First-principles data

At the OFR2 level, lanthanum yttrium antimonide (La₅YSb₆) (space group C2/m, #12) shows a calculated VBM–CBM gap of 0.0 eV.
At the LDA level, Ti2GaSn3 (space group Pm) shows a calculated VBM–CBM gap of 0.0 eV.
At the HSE06 level, the (110) surface plane of Ti₂NiAu intermetallic (space group P4mm, #99) (11.1 Å thin film) shows a calculated VBM–CBM gap of 0.0 eV.
At the HSE06 level, vanadium nitride (V₄N₃) (space group I4/mmm, #139) shows a calculated VBM–CBM gap of 0.0 eV.
According to HSE06, Ga5PAs3Sb (space group Cm) has a calculated VBM–CBM gap of 1.1 eV.
According to r2SCAN, a (110)-cut slab of MnFe₂PdNi₂ intermetallic (around 7 angstroms thick, outermost manganese swapped out for cobalt) has a calculated VBM–CBM gap of 0.0 eV.
At the HISS level, tin tungsten selenide (SnW₃Se₈) (space group P3̄m1, #164) shows a calculated VBM–CBM gap of 0.0 eV.
At the r2SCAN level, the (100) surface plane of barium iridium tin germanide (BaIrSnGe) (space group P4/nmm, #129) (8.4 Å thin film) shows a calculated VBM–CBM gap of 0.0 eV.
At the HSE06 level, the (112̄0) surface plane of tantalum tungsten nitride (TaWN₂) (space group P3m1, #156) (4.5 Å thin film) (remark: doubtful: the cells may differ in a second way, such as a distortion that only some of them made, so their differences needn't come from the stated change) shows a calculated VBM–CBM gap of 0.0 eV.
At the r²SCAN+SOC level, the (101) surface plane of Hf₅CuZn₄ intermetallic (space group P4/mmm, #123) (9.5 Å thin film) shows a calculated VBM–CBM gap of 0.0 eV.
According to optPBE-vdW, AgSSeY (space group P2₁, #4) has a calculated VBM–CBM gap of 1.1 eV.
According to HSE06, a (100)-cut slab of calcium cobalt arsenide (CaCo₄As₂) (slab thickness of about 14 Å, surface indexed in the ordered cell) has a calculated VBM–CBM gap of 0.0 eV.
According to TM, Ti₃Ru₂Sn₃ intermetallic (space group P6̄2m, #189) has a calculated VBM–CBM gap of 0.0 eV.
At the HSE06 level, the (100) surface plane of yttrium iron boride (YFeB) (space group P4/nmm, #129) (7.0 Å thin film) shows a calculated VBM–CBM gap of 0.0 eV.
At the evGW0@r²SCAN level, Cs2HfBr4ClI (space group I4mm) shows a calculated VBM–CBM gap of 5.6 eV.
At the LDA+U level, AlNOZn (space group Pca2₁, #29) shows a calculated VBM–CBM gap of 2.4 eV.
At the HSE06 level, the (11-20) surface of Hf4C2AsSe (space group P-6m2) (8.5 Å film) shows a calculated VBM–CBM gap of 0.0 eV.
According to HSE06, the (110) surface plane of yttrium bismuth sulfide (Y₅Bi₄S) (space group I4/m, #87) (20.4 Å thin film) has a calculated VBM–CBM gap of 0.0 eV.
At the GLLB-SC level, SnZrS3 (space group Pnma) shows a calculated VBM–CBM gap of 1.9 eV. When it is measured, the band gap is 1.16 eV (powder, optical measurement).
At the HSE06+D3 level, an ultrathin sheet of Bi₂SbScTe₆ (space group Pm, #6) (2-layer slab) shows a calculated VBM–CBM gap of 0.9 eV.
According to HSEsol, a sheet of NbPtS2Se2 (space group Pm) (3 layers) has a calculated VBM–CBM gap of 0.0 eV.
According to HSE06, MgLa2Y (space group I-4m2) has a calculated VBM–CBM gap of 0.0 eV.
According to HISS, the (100) surface plane of cobalt germanide (Co₂Ge) (space group Pnma, #62) (4.9 Å thin film) has a calculated VBM–CBM gap of 0.0 eV. In the lab, bulk Co2Ge (hexagonal, P63/mmc) shows a band gap of 0 eV (metallic, no gap).
At the PBEsol level, the (101̄0) surface plane of Sr₂Mg₆Sn₃ intermetallic (space group P6̄2m, #189) (14.9 Å thin film) shows a calculated VBM–CBM gap of 0.0 eV.
According to HSE06, the (101) surface plane of yttrium scandium arsenide (YScAs) (space group P4/nmm, #129) (10.8 Å thin film) has a calculated VBM–CBM gap of 0.0 eV.
At the HSE06 level, the (001) surface plane of sodium calcium bismuth oxide (Na₃Ca₂BiO₆) (space group Fddd, #70) (5.0 Å thin film) shows a calculated VBM–CBM gap of 2.9 eV.
According to HSEsol, the (001) surface plane of strontium iridium nitride (Sr₂IrN₂) (space group I4/mmm, #139) (18.6 Å thin film) has a calculated VBM–CBM gap of 0.0 eV.
At the HSE06 level, the (110) surface plane of MgHf₂Zr intermetallic (space group P4mm, #99) (4.4 Å thin film) shows a calculated VBM–CBM gap of 0.0 eV.
According to PBEsol, a (110)-cut slab of thorium selenide (ThSe) (thickness t ≈ 10 Å) has a calculated VBM–CBM gap of 0.0 eV.
At the PBEsol+DMFT level, a (010) film of Fe2PVO7 (about 8 Å thick ({11-20} on the underlying hexagonal axes), with S for the outermost O) shows a calculated VBM–CBM gap of 0.9 eV.
At the HSE06 level, CdMgSTe (space group Cm, #8) shows a calculated VBM–CBM gap of 2.1 eV.
According to HSE06, the (010) surface plane of barium zinc antimonide (BaZn₂Sb₂) (space group Pnma, #62) (9.0 Å thin film) has a calculated VBM–CBM gap of 1.2 eV.